Calculated properties

RbAsCl₄ [C2]; HLE16; theoretical band gap 3.7 eV
LaLu2NO2 [P-3m1]; HSE06 hybrid DFT; theoretical band gap 0.0 eV
bismuth sulfoiodide [P2₁/m]; SCAN+rVV10; theoretical band gap 1.7 eV; vs observed: BiSI (Pnma): band gap 1.59 eV
Pt2Ag [I4/mmm]; HISS; theoretical band gap 0.0 eV
InGa4P4Sb [R3m], +6.75% shear strain between [11-20] and [1-100]; HSE06 hybrid DFT; theoretical band gap 0.3 eV
Hf₂Pt₂TlSb [I4̄2d]; HSE06 hybrid DFT; theoretical band gap 1.1 eV
GaSn₂ [C2/m]; HISS; theoretical band gap 0.0 eV
LaNi2P2 [I4/mmm]; optB88-vdW (remark: doubtful: it relaxed to a cell whose proportions differ from the given one's by over 8%); theoretical band gap 0.0 eV; vs observed: band gap 0 eV (metallic, no gap)